CHGNet 0.3.0 (machine-learned potential) gives BaCrSO (space group #11) a V/N of 21.3 Å³ per atom.
SCAN+rVV10 predicts that Al3NP2 (space group P3m1) has a V/N of 16.7 Å³ per atom.
r2SCAN predicts that dinickel silicide (space group #189) has a V/N of 10.7 Å³ per atom. In experiments on Ni2Si (P63/mmc), the volume is 10.51 Å³/atom (diffraction).
r2SCAN predicts that PtPd (space group #194) has a V/N of 15.1 Å³ per atom.
SevenNet-l3i5 (machine-learned potential) predicts that dibarium stannate (space group #55) has a V/N of 17.5 Å³ per atom. As measured, Ba2SnO4 (I4/mmm) has a volume of 16.17 Å³/atom (diffraction).
LDA predicts that ReCrB2 (space group Amm2) has a V/N of 8.9 Å³ per atom.
r2SCAN predicts that SrCa2Se3 (space group Immm) has a V/N of 27.7 Å³ per atom.
PET-OMat-S (machine-learned potential) gives MgGa3 (space group I4/mmm) a V/N of 19.0 Å³ per atom.
PBEsol predicts that MgHg2Zn3S6 (space group P3m1) has a V/N of 21.7 Å³ per atom.
HSE06 predicts that ordered Mg0.5Cd0.5PbSb2 (space group #82) has a V/N of 36.3 Å³ per atom.
r²SCAN+SOC predicts that Ti6AlSi (space group #187) has a V/N of 16.0 Å³ per atom.
r2SCAN gives PbHg2ZnS4 (space group #25) a V/N of 25.9 Å³ per atom.
r2SCAN predicts that Ni3Sn (space group #194) (+1.2% uniaxial strain along [1-100]) has a V/N of 12.6 Å³ per atom. When unstrained Ni3Sn (P63/mmc) is measured, the volume is 12.89 Å³/atom (diffraction).
r²SCAN+rVV10 gives zinc monosulfide (space group #156) (-1% biaxial strain in the (11-20) plane) a V/N of 19.1 Å³ per atom. Experimentally, unstrained ZnS (P63mc) has a volume of 19.81 Å³/atom (diffraction).
r2SCAN gives Hf4AuGaN2 (space group P-6m2) a V/N of 15.6 Å³ per atom.
SevenNet-l3i5 (machine-learned potential) gives Ti3Ir2NiInAl2 (space group #38) a V/N of 15.3 Å³ per atom.
PBEsol predicts that Li2MgZn (space group Fm-3m) has a V/N of 16.4 Å³ per atom.
HSE06 predicts that Ta2GeB (space group P63/mmc) has a V/N of 14.6 Å³ per atom.
LDA gives ordered Sc0.75In0.25N (space group #221) (at 6 GPa) a V/N of 11.0 Å³ per atom.
PET-OMAD-S (machine-learned potential) gives RbKTl2BrCl3 (space group Pm) a V/N of 33.3 Å³ per atom.
MACE-MPA-0 (machine-learned potential) predicts that BNbO4 (space group #216) has a V/N of 18.6 Å³ per atom. As measured, BNbO4 (I41/amd) has a volume of 8.81 Å³/atom (diffraction).
PBEsol predicts that RuRhZnSn (space group #216) has a V/N of 14.7 Å³ per atom.
SevenNet-l3i5 (machine-learned potential) predicts that BiYF6 (space group Fm-3m) has a V/N of 22.5 Å³ per atom.
PBEsol gives Ag4AuSn (space group C2) (-1.2% uniaxial strain along [001]) a V/N of 17.5 Å³ per atom.
r2SCAN predicts that ScTiCu4Al2 (space group P4/mmm) has a V/N of 14.0 Å³ per atom.
rev-vdW-DF2 gives Pb4CGe3 (space group #115) (-3% biaxial strain in the (001) plane) a V/N of 28.9 Å³ per atom.
PET-OMAD-S (machine-learned potential) gives Ti6AuTe2 (space group #189) a V/N of 17.9 Å³ per atom.
r2SCAN predicts that ordered Rb0.5Cs0.5IO3 (space group #6) has a V/N of 19.7 Å³ per atom.
rev-vdW-DF2 predicts that L12 TaIr3 (space group Pm-3m) (at 8 GPa) has a V/N of 14.5 Å³ per atom. Experiment gives TaIr3 (Pm-3m) at ambient pressure a volume of 14.70 Å³/atom (diffraction).
r2SCAN gives Mg2CdO3 (space group #164) (+0.8% biaxial strain in the (10-10) plane) a V/N of 10.7 Å³ per atom.
r2SCAN gives Ca3ZnO (space group #221) a V/N of 22.2 Å³ per atom.
r²SCAN-L gives BaCuP (space group #194) a V/N of 23.3 Å³ per atom.